DFT (LDA) run on monoclinic MgZnSe2 (Cm, #8) finished: electron effective mass = 0.13 mₑ
DFT-PBEsol run on fluorite-type CoSi2 (Fm-3m) finished: volume = 12.5 Å^3/atom [lab value: volume 12.87 Å³/atom (diffraction)]
DFT-PBE run on trigonal NbMoN2 (P-3m1, #164) finished: volume = 10.6 Å^3/atom
GW (G0W0@PBEsol) run on rhombohedral Al2O3 (R-3, #148), +1.6% biaxial strain in the (0001) plane finished: computed minimum direct band gap = 7.992 eV [lab value: unstrained Al2O3 (sapphire, R-3c): band gap 8.86 eV (perpendicular orientation)]
SevenNet-l3i5 (machine-learned potential) run on monoclinic Ag2HgSiO4 (Pc, #7), +1.6% uniaxial strain along [010] finished: volume = 15.1 Å^3/atom
SevenNet-l3i5 (machine-learned potential) run on trigonal WTiCN (P-3m1, #164), -1.5% biaxial strain in the (0001) plane finished: energy relative to the unstrained structure = 10.33 meV/atom, mean in-plane stress σ∥ (positive = tensile) = -11.41 GPa
PET-OMat-S+D3(BJ) (machine-learned potential) run on BaMg2P2 (P-3m1), +0.75% biaxial strain in the (0001) plane finished: energy relative to the unstrained structure = 0.999 meV/atom, mean in-plane stress σ∥ (positive = tensile) = 0.861 GPa
DFT-PBEsol run on orthorhombic FeCoPtNi (Pmmm, #47), -1.6% uniaxial strain along [001] finished: lattice constant a = 3.605 angstrom, unit cell dimension b = 3.629 angstrom, c = 3.623 angstrom, calculated density = 12.91 g/cm3, mean NN distance = 2.556 angstrom, shortest bond length from Co to its first coordination sphere = 2.556 angstrom
DFT-PBEsol run on monoclinic HfNbO4 (Pc, #7) finished: mean density of states in a window of roughly ±0.4 eV centred on EF = 0.382 states/eV per atom
DFT-PBEsol run on rhombohedral YAlPAs (R3m, #160) finished: lowest optical phonon frequency at Γ (imaginary shown as negative) = 35.26 cm^-1, mean high-frequency relative permittivity = 9.416, zero-frequency electronic refractive index (directional average) = 3.069
DFT-PBE run on orthorhombic TiMo (Cmme, #67) finished: formation energy from the elements = -0.02 eV atom⁻¹
DFT-r2SCAN run on tetragonal TiHfCN (P4/mmm, #123), -1% biaxial strain in the (001) plane finished: mean density of states in a window of roughly ±0.2 eV centred on EF = 0.290 states/eV per atom, avg. Fermi velocity vF = 6.838 10⁵ m/s, energy relative to the unstrained structure = 4.449 meV/atom, mean in-plane stress σ∥ (positive = tensile) = -6.483 GPa
DFT-PBE run on cubic PbTiO3 (Pm-3m, #221), started as Pm-3m finished: volume = 12.5 Å^3/atom [lab value: PbTiO3 (P4mm): volume 12.63 Å³/atom (diffraction)]
DFT-PBEsol run on GeSSe, nanosheet (remark: doubtful: the k-mesh, or the interpolation on it, may be too coarse) finished: mean NN distance = 2.463 angstrom, separation of the outermost nuclei along the surface normal = 2.904 angstrom
DFT-PBEsol run on tetragonal TiNbO4 (P-4m2, #115) finished: net magnetization = 0.15 μB/atom
DFT-PBEsol run on KLaHfTiO6 (Pmm2), -1.2% biaxial strain in the (100) plane finished: longest O–neighbour distance in the first coordination sphere = 2.095 angstrom, out-of-plane strain normal to (100) = 0.694 %
DFT (LDA) run on trigonal VReS4 (P-3m1, #164), +1% biaxial strain in the (0001) plane finished: mean density of states in a window of roughly ±0.4 eV centred on EF = 0.780 states/eV per atom, largest local magnetic moment (spin contribution) = 0.001 μ_B
DFT-PBEsol run on orthorhombic GeSiO4 (Cmmm, #65), +3% biaxial strain in the (001) plane finished: volume = 9.0 Å^3/atom
DFT-PBEsol run on trigonal YAlInN3 (P3m1, #156) finished: volume = 11.7 Å^3/atom
DFT-PBE run on elpasolite Cs2LiLaCl6, at 4 GPa finished: ε(0) = 8.1
DFT (LDA) run on tetragonal CdPbS2 (P-4m2, #115) finished: calculated density = 5.596 g/cm3, mean NN distance = 2.584 angstrom, lattice constant a = 4.254 angstrom, c = 6.292 angstrom, average distance from the Pb site to its 4 nearest neighbors = 2.788 angstrom
r2SCAN+rVV10 run on trigonal As3Ga3N4Sb2 (P3m1, #156), at 3 GPa finished: volume = 16.2 Å^3/atom
DFT-r2SCAN run on cubic Cs2PbSnBr6 (Fm-3m, #225), +0.8% uniaxial strain along [001] finished: hole eff. mass (directional harmonic avg.) = 0.122 mₑ, energy relative to the unstrained structure = 0.314 meV/atom, uniaxial stress (tension positive) = 0.366 GPa
SevenNet-l3i5 (machine-learned potential) run on orthorhombic InTaO4 (Cmc21, #36) finished: volume = 13.7 Å^3/atom [lab value: InTaO4 (P2/c): volume 11.98 Å³/atom (diffraction)]
DFT (LDA) run on cubic Li2CdPb (Fm-3m, #225) finished: mean density of states in a window of roughly ±0.2 eV centred on EF = 0.344 states/eV per atom, avg. Fermi velocity vF = 10.46 10⁵ m/s
SevenNet-0 (machine-learned potential) run on monoclinic SnSi3O8 (C2, #5) finished: volume = 16.5 Å^3/atom
DFT-PBE run on gamma-TeO2, +2% biaxial strain in the (100) plane finished: volume = 17.5 Å^3/atom [lab value: unstrained TeO2 (P212121): volume 15.23 Å³/atom (diffraction)]
DFT-PBE run on cubic SrVO3 (Pm-3m, #221), spins alternating (001) planes finished: mean density of states in a window of roughly ±0.4 eV centred on EF = 0.341 states/eV per atom, ΔE with respect to the FM-initialized state = -2.91 meV per V atom
MACE-MPA-0 (machine-learned potential) run on tetragonal PtSe (P42/mmc, #131), on the lattice of PtS (remark: without LO-TO splitting) finished: highest phonon wavenumber at q = 0 (without LO–TO splitting) = 330 cm^-1
DFT-PBEsol run on monoclinic CoZnS2 (Cm, #8) finished: average distance from the S site to its 4 nearest neighbors = 2.251 angstrom
rev-vdW-DF2 run on rhombohedral PbBrI (R3m, #160), +2.4% biaxial strain in the (0001) plane finished: energy relative to the unstrained structure = 3.326 meV/atom, mean in-plane stress σ∥ (positive = tensile) = 0.570 GPa
DFT (LDA) run on rhombohedral CrZrCN (R3m, #160), -0.5% biaxial strain in the (0001) plane (remark: not the ground state) finished: net magnetization = 0.50 μB/atom